Calculated properties

Calculations on a sheet of MnI2 (+2% uniaxial strain along a shortest lattice vector) with PBEsol yield an electron affinity of 4.21 eV.
With PBEsol+D3(BJ), we obtain for 4H-SiC (space group P63mc) (started as P63mc) a bulk modulus of 225 GPa. When it is measured, the bulk modulus is 220 GPa (4H, 300 K).
With PBE, we obtain for Mn3Ir3Sn2 (space group P4mm) (remark: doubtful: it includes the strain energy of another functional's geometry) an energy of formation of 0.05 eV per atom.
With LDA, we obtain for Hf3Ni2Si3 (space group Cmcm) (+1% biaxial strain in the (001) plane) a volume of 14.8 Å³ per atom. In experiments on unstrained Hf3Ni2Si3 (Cmcm), the volume is 15.35 Å³/atom (diffraction).
With PBEsol, we obtain for Ge2Y2Te5 (space group P-3m1) a density of 5.931 g/cm³, a mean distance to the nearest neighbour of 2.957 Å, a lattice constant a of 4.246 Å, a lattice constant c of 17.23 Å and a mean distance from the Y site to its 6 nearest neighbours of 3.064 Å.
Calculations on HfOS (space group P213) (-0.75% biaxial strain in the (001) plane) with PBEsol yield a volume of 14.8 Å³ per atom.
With PBE, we obtain for PtCoOSe (space group R3m) (+2.25% uniaxial strain along [1-100], other dimensions held) a mean Fermi velocity of 3.085 10⁵ m/s, an energy relative to the unstrained cell of 3.331 meV/atom and a uniaxial stress, positive in tension of 3.519 GPa.
With PBE, we obtain for HoTb2Ni4Ge4 (space group Immm) an energy of formation of -0.72 eV per atom.
With optB88-vdW, we obtain for Y2Al2GeSi (space group Amm2) (at 8 GPa) a density of states within about 0.2 eV of the Fermi level of 0.268 states/eV per atom.
Calculations on PbTiO2Se (space group Pmm2) with vdW-DF-cx yield a volume of 17.5 Å³ per atom.
Calculations on ordered W0.75Mo0.25O3 (space group I4mm) (+1.6% uniaxial strain along [001]) with MS2 (remark: doubtful) yield a hole mass (harmonic mean over directions) of 1.626 m_e.
With PET-MAD-S 1.6 (machine-learned potential), we obtain for NaBiS2 (space group I41/amd) (+2% biaxial strain in the (001) plane, other dimensions held) an energy relative to the unstrained cell of 8.789 meV/atom and a mean in-plane stress, positive in tension of 2.840 GPa.
With PBE, we obtain for ordered CaSe0.5Te0.5 (space group R-3m) (-1% biaxial strain in the (10-10) plane) a volume of 29.1 Å³ per atom.
Calculations on HfZr3C2N2 (space group Cm) (-4.5% biaxial strain in the (001) plane) with PET-OMAD-S (machine-learned potential) yield a volume of 11.4 Å³ per atom.
Calculations on La2RuAlO6 (space group I4/m) with BLYP yield a density of states within about 0.2 eV of the Fermi level of 0.442 states/eV per atom, a spin polarisation near the Fermi level of -85.84 % and a largest spin moment on one atom of 0.650 μB.
Calculations on Nb2Cd3As4 (space group P-43m) with MACE-MPA-0 (machine-learned potential) yield a longitudinal speed of sound in a polycrystal of 3.644 km/s, a transverse speed of sound in a polycrystal of 1.663 km/s and an elastic Debye temperature of 191.5 K.
Calculations on AlInCu2 (space group P2/m) with AM05 yield a density of states within about 0.2 eV of the Fermi level of 0.343 states/eV per atom and a mean Fermi velocity of 10.14 10⁵ m/s.
Calculations on Cd3S2Se (space group P3m1) (+2% uniaxial strain along [0001]) with PBEsol yield a calculated band gap of 0.47 eV.
With rev-vdW-DF2, we obtain for moncheite (PtTe2) (-2% biaxial strain in the (10-10) plane) a lowest optical phonon at the zone centre (negative if imaginary) of 100.5 cm⁻¹.
With PBE+D3(BJ), we obtain for WMoSe2Te2 (space group P3m1) (remark: without LO-TO splitting) a top optical phonon of 320 cm⁻¹.
With PET-MAD-S 1.6 (machine-learned potential), we obtain for CuAu-ordered Al0.5Ga0.5N a volume of 10.9 Å³ per atom.
Calculations on CoCuAl (space group F-43m) (+0.5% biaxial strain in the (111) plane) with PBE yield a calculated band gap of 0.00 eV.
Calculations on Ta2W2MoC5 (space group C2) (at 8 GPa) with MACE-MPA-0 (machine-learned potential) yield a volume of 10.6 Å³ per atom.
With PET-OMAD-S (machine-learned potential), we obtain for Sc2InAlN4 (space group P4/mmm) (on the lattice of Sc2GaAlN4) a shear modulus (Hill average) of 152.2 GPa, a Young's modulus (Hill average) of 379.0 GPa, an elastic constant C11 of 502.7 GPa, an elastic constant C12 of 158.3 GPa, an elastic constant C13 of 127.8 GPa and an elastic constant C33 of 409.9 GPa.
With PBEsol, we obtain for ordered Ga0.8Al0.2P0.4As0.6 (space group I-4m2) a hole mass (harmonic mean over directions) of 0.161 m_e.
Calculations on ordered In0.5Ga0.5N (space group P3m1) (at 9 GPa) with PBEsol yield a lowest optical phonon at the zone centre (negative if imaginary) of 99.44 cm⁻¹.
With PBE, we obtain for fluorite HfH2 (space group Fm-3m) a density of states within about 0.2 eV of the Fermi level of 0.412 states/eV per atom and a mean Fermi velocity of 2.804 10⁵ m/s.
With PBE, we obtain for CuAu-ordered GaP0.5As0.5 (space group P-4m2) (+1% biaxial strain in the (001) plane, other dimensions held) a calculated smallest direct gap of 0.659 eV. In the lab, GaP0.5As0.5 (alloy, F-43m) shows a smallest direct gap of 2.04 eV (polycrystal, 1e+17 carriers per cm³, 300 K, electroreflectance).
With PBE, we obtain for wolframite InNbO4 (remark: doubtful) a hole mass (harmonic mean over directions) of 2.181 m_e.
With PBE, we obtain for Ge3SSeTe (space group I4mm) a mean electron mass of 0.24 electron masses.
Calculations on ordered Mg0.5Zn0.5SiN2 (space group Pc) with TPSS yield a mean electron mass of 0.33 electron masses.
Calculations on CrTiZrN3 (space group Imm2) (+1% biaxial strain in the (001) plane) with MACE-MPA-0 (machine-learned potential) yield an energy relative to the unstrained cell of 2.182 meV/atom and a mean in-plane stress, positive in tension of 3.382 GPa.